First-principles data

| crystal | symmetry | system | theory | remark | result | observed |
|---|---|---|---|---|---|---|
| monoclinic AlGa3PAs3 | Pm | - | GFN1-xTB (tight binding) | - | volume 23.0 Å³/atom | - |
| CdI2-type HfS2 | - | 2D sheet, 2-layer slab | PBE0@PBE | - | theoretical band gap 2.71 eV | bulk HfS2 (1T layered, P-3m1): band gap 2.0 eV |
| Zr3Te2S | R32 | - | PBE | - | volume 22.2 Å³/atom | - |
| spinel CdCr2Se4 | Fd-3m | - | MACE-MPA-0 (machine-learned potential) | - | volume 23.2 Å³/atom | volume 22.12 Å³/atom (diffraction) |
| trigonal Pt3Se4Te2 | P3m1 | 2D sheet, 1-layer slab | vdW-DF-cx | - | cleavage energy 0.60 J/m2 | - |
| SnGeSiN4 | Pm | neutral Si-on-Sn antisite (site 1 of 2), 28-atom cell | PBEsol | - | mean outward shift of the defect site's first shell of neighbours -0.268 Å; largest shift of a host atom 0.441 Å | - |
| monoclinic GeSi2O6 | C2 | neutral Si vacancy (VSi), cell size N_atoms = 36 | PBEsol | - | mean outward shift of the defect site's first shell of neighbours -0.103 Å; largest shift of a host atom 0.502 Å | - |
| Ba2SrTi3O9 | P4mm | neutral Ti vacancy (site 1 of 3), 30-atom cell, from the pure elements | PW91 | doubtful: it includes the strain energy of another functional's geometry | formation energy 14.36 eV | - |